Calculated properties

compound; symmetry; case; method; remark; top optical phonon [cm-1]; experiment
LaMoN3; No. 40; at the lattice parameters of YMoN3; PET-OMat-S (machine-learned potential); without LO-TO splitting; 927; -
CdMgS2; No. 31; uniaxial strain ∥ [001]: -2.4%; r²SCAN; without LO-TO splitting; 353; -
Sn2OFBr; Cmme; +5.4% shear strain between [010] and [001]; r2SCAN+D3(BJ)-ATM; without LO-TO splitting; 430; -
Nb4Rh4Sn3Sb; No. 215; +1% biaxial strain parallel to (111); r²SCAN; without LO-TO splitting; 219; -
Heusler TiFe2Sn; -; [001], [110] shear strain component = +3.6%; HSE06; without LO-TO splitting; 302; -
Ta3VMo2; No. 123; -; PBEsol; without LO-TO splitting; 246; -
AuCu4In; No. 156; -; PBEsol; without LO-TO splitting; 240; -
NbCrN; P4/nmm; +1% uniaxial strain along [001]; MACE-MPA-0 (machine-learned potential); without LO-TO splitting; 529; -
YPb2; No. 63; -0.75% biaxial strain parallel to (100); PET-MAD-S 1.6 (machine-learned potential); without LO-TO splitting; 146; -
D03 triiron silicide; -; -; HSE06; "doubtful: the run may have ended in a false, metastable or unconverged electronic or spin state; without LO-TO splitting"; 339; -
MoNb5N6; No. 189; -; PET-OMat-S (machine-learned potential); without LO-TO splitting; 633; -
WMoO6; No. 160; uniaxial strain ∥ [0001]: +2%; r²SCAN; without LO-TO splitting; 1055; -
IrNi4; No. 87; -; PET-OMat-S (machine-learned potential); without LO-TO splitting; 254; -
Cs4Sn3PbSb4; No. 156; -1.6% biaxial strain parallel to (10-10); PBEsol; without LO-TO splitting; 159; -
CaMn2P2; P-3m1; +1.5% uniaxial strain along [0001]; SevenNet-l3i5 (machine-learned potential); without LO-TO splitting; 355; -
VRu2Hg; No. 225; at 10 gigapascals; PBEsol; without LO-TO splitting; 223; -
TiFeCuIn; F-43m; -; r²SCAN; "not the ground state; doubtful; without LO-TO splitting"; 238; -
AgCu3Pt2; No. 156; -; PET-OMat-S (machine-learned potential); without LO-TO splitting; 247; -
bismuth selenoiodide (BiSeI); No. 12; -; rVV10; without LO-TO splitting; 171; BiSeI (Pnma): highest zone-centre phonon = 181 cm⁻¹ (film, Raman)
HfMoCN; No. 157; -; PET-OMAD-S (machine-learned potential); without LO-TO splitting; 793; -
BaZnTe2O7; No. 40; -1% biaxial strain parallel to (001); PBEsol; without LO-TO splitting; 769; -
pyrochlore Sc2Si2O7; Fd-3m; -2% biaxial strain in the (111) plane; PBEsol; without LO-TO splitting; 917; -
CaMnF6; R-3; -1.5% uniaxial strain along [0001]; SevenNet-l3i5 (machine-learned potential); without LO-TO splitting; 595; -
Ti2Co; I4/mmm; at 4 GPa; HISS; without LO-TO splitting; 359; -